Simulation summary

In2Al2AsPSb2 (space group Pm)
functional: GGA-PBE
mass per unit volume: 4.552 g/cc
mean distance to the closest neighbouring atom: 2.583 Å
unit cell dimension a: 7.508 Å
unit-cell edge length b: 4.326 Å
length of lattice vector c: 7.543 Å
conventional unit cell angle β: 109.5 °

(110) AgCu<sub>3</sub>O<sub>2</sub> surface (space group Cmce, #64), 8.8 Å thick
functional: GGA-PBEsol
remark: doubtful: the cells may differ in a second way, such as a distortion that only some of them made, so their differences needn't come from the stated change
mean distance to the closest neighbouring atom: 1.900 Å
vertical distance between the film's topmost and bottommost nuclei: 7.036 Å
shortest interatomic contact: 1.752 Å

ZrNbB<sub>4</sub> (space group Immm, #71)
functional: GGA-PBEsol
mass per unit volume: 6.604 g/cc
mean distance to the closest neighbouring atom: 2.021 Å
unit cell dimension a: 3.126 Å
unit-cell edge length b: 5.405 Å
length of lattice vector c: 6.766 Å
mean nearest-neighbour (NN) distance of zirconium for a coordination number of 12: 2.474 Å

Y<sub>4</sub>TaSbNb<sub>2</sub>O<sub>16</sub> (space group C2, #5)
functional: GGA-PBEsol
mass per unit volume: 6.283 g/cc
mean distance to the closest neighbouring atom: 1.967 Å
unit cell dimension a: 7.670 Å
unit-cell edge length b: 10.89 Å
length of lattice vector c: 6.968 Å
conventional unit cell angle β: 92.89 °

(100) RuCuAl<sub>4</sub> surface (space group P4/nmm, #129), 4.1 Å thick
functional: WC
remark: doubtful: it includes the strain energy of another functional's geometry
surface energy γ: 1.57 J/m2

ordered W<sub>0.5</sub>Mo<sub>0.5</sub>Se<sub>1.5</sub>S<sub>0.5</sub> (space group P3m1, #156), Bi<sub>S</sub> defect, 25% Bi substitution
functional: PBE+D3(BJ)
unit cell dimension a: 3.263 Å
length of lattice vector c: 12.88 Å
average distance from the dopant site to its 3 nearest neighbors: 2.841 Å
lattice volume change on a per-atom basis: 3.453 %

ZnGeN2 (space group R3m)
functional: GGA-PBE
remark: without LO-TO splitting
maximum zone-center phonon frequency (no LO-TO splitting): 741 cm^-1
experiment: ZnGeN2 (Pna21): highest zone-centre phonon = 785.9 cm⁻¹ (single crystal, polarized micro-Raman)

Ca2HfZrS6 (space group R3), Se substituting for S (site 2 of 2), 1 in 18
functional: GGA-PBE
unit cell dimension a: 6.812 Å
length of lattice vector c: 17.96 Å
average distance from the dopant site to its 4 nearest neighbors: 2.837 Å
lattice volume change on a per-atom basis: 0.831 %

In2GaSb2As (space group Imm2), (100) surface, 8.8 Å film
functional: GGA-PBEsol
IP: 4.62 eV

CoNi2Si6 (space group P-3m1)
functional: GGA-PBE
remark: doubtful: it includes the strain energy of another functional's geometry
ΔH<sub>f</sub>: -0.38 eV per atom

AuCdSn8 (space group C222), (010) surface, 17.7 Å film
functional: GGA-PBEsol
calculated E<sub>gap</sub>: 0.00 eV

Ga<sub>2</sub>InN<sub>3</sub> (space group P3m1, #156)
functional: GGA-PBEsol
calculated largest energy gap near the Fermi level: 0.430 eV
calculated energy separation between the highest filled and lowest empty states: 0.430 eV

(11-20) Zr<sub>2</sub>IrAuSn<sub>2</sub> surface (space group R3m, #160), 9.0 Å thick
functional: r²SCAN
remark: doubtful: it includes the strain energy of another functional's geometry
surface energy γ: 1.80 J/m2

2H-SnS<sub>2</sub> (space group P-3m1, #164), 2D sheet, 4-layer slab
functional: PBE+D3(BJ)
EA: 5.23 eV
experiment: SnS2 (P-3m1): electron affinity = 4.2 eV

marcasite-type RuSb<sub>2</sub>, Ag<sub>Ru</sub> defect, substitution level 1/8
functional: r²SCAN
remark: doubtful: the moment doesn't fit the electron count, so bands are partly filled on this k-mesh
net spin magnetic moment per cell: 0.543 Bohr magnetons
largest on-site spin moment: 0.278 Bohr magnetons

HfTaN2 (space group P-6m2), (11-20) surface, 4.5 Å film
functional: GGA-PBEsol
mean distance to the closest neighbouring atom: 2.037 Å
vertical distance between the film's topmost and bottommost nuclei: 2.942 Å
shortest interatomic contact: 1.978 Å

TaNbC2 (space group R-3m), (11-20) surface, 4.7 Å film
functional: GGA-PBE
WF: 4.17 eV

Nb<sub>4</sub>N<sub>3</sub> (space group Fmmm, #69)
functional: LDA
mean density of states in a window of roughly ±0.4 eV centred on E<sub>F</sub>: 0.384 states/eV per atom

romarchite (SnO)
functional: LDA
mean density of states in a window of roughly ±0.2 eV centred on E<sub>F</sub>: 0.036 states/eV per atom

(001) rock-salt InN surface, 11.8 Å thick
functional: GGA-PBE
mean distance to the closest neighbouring atom: 2.331 Å
vertical distance between the film's topmost and bottommost nuclei: 9.364 Å
shortest interatomic contact: 2.326 Å

Hf<sub>2</sub>PS<sub>2</sub>Cl (space group Pm, #6), 2D sheet, 4-layer slab
functional: PBE+D3(BJ)
remark: doubtful
IP: 5.38 eV

LuAlO3 (space group I4/mcm)
functional: GGA-PBE
mass per unit volume: 8.196 g/cc
mean distance to the closest neighbouring atom: 1.967 Å
unit cell dimension a: 5.223 Å
length of lattice vector c: 7.425 Å
mean nearest-neighbour (NN) distance of lutetium for a coordination number of 12: 2.631 Å
experiment: LuAlO3 (perovskite, Pnma): density = 8.34 g/cm³ (single crystal)

Nb<sub>3</sub>W<sub>3</sub>C<sub>5</sub> (space group Cm, #8)
functional: r²SCAN
mean density of states in a window of roughly ±0.4 eV centred on E<sub>F</sub>: 0.397 states/eV per atom

2H-TaS<sub>2</sub>, neutral Va<sub>S</sub> defect, 24-atom supercell
functional: PBE+D3(BJ)
average outward displacement of the defect's nearest neighbors: 0.176 Å
max. displacement of host atoms: 0.406 Å

BeZn2S3 (space group P3m1), In substituting for Zn (site 2 of 2), 12.5% In
functional: r²SCAN
remark: doubtful: the moment doesn't fit the electron count, so bands are partly filled on this k-mesh
net spin magnetic moment per cell: 0.775 Bohr magnetons
largest on-site spin moment: 0.202 Bohr magnetons

(11-20) InBP<sub>2</sub> surface (space group R3m, #160), 3.6 Å thick
functional: PET-MAD-S 1.6 (machine-learned potential)
surface energy γ: 0.24 J/m2

K<sub>6</sub>Si<sub>2</sub>O<sub>7</sub> (space group P2<sub>1</sub>/c, #14), neutral Va<sub>K</sub> defect (site 2 of 3), 30-atom supercell
functional: r²SCAN
net spin magnetic moment per cell: 1 Bohr magnetons
largest on-site spin moment: 0.144 Bohr magnetons

(11-20) SrGaAl<sub>2</sub>Si surface (space group P-3m1, #164), 4.2 Å thick
functional: r²SCAN
WF: 3.81 eV

ordered Cd<sub>0.5</sub>Hg<sub>0.5</sub>S<sub>0.5</sub>Se<sub>0.5</sub> (space group R3m, #160), neutral Cd<sub>i</sub> defect, 28-atom supercell
functional: GGA-PBEsol
calculated largest energy gap near the Fermi level: 0.472 eV
calculated energy separation between the highest filled and lowest empty states: 0.472 eV

half-Heusler CdCuSb, neutral Va<sub>Cd</sub> defect, 24-atom supercell
functional: GGA-PBE
average outward displacement of the defect's nearest neighbors: -0.051 Å
max. displacement of host atoms: 0.059 Å

(110) PdNiSi<sub>2</sub> surface (space group P4mm, #99), 4.6 Å thick
functional: GGA-PBEsol
surface energy γ: 1.06 J/m2

Al<sub>2</sub>O<sub>3</sub> (space group R-3, #148)
functional: SevenNet-0+D3(BJ) (machine-learned potential)
ΔH<sub>f</sub>: -3.06 eV per atom
experiment: Al2O3 (corundum, R-3c): formation enthalpy = -1675.7 kJ/mol (single crystal, 298.15 K, combustion calorimetry)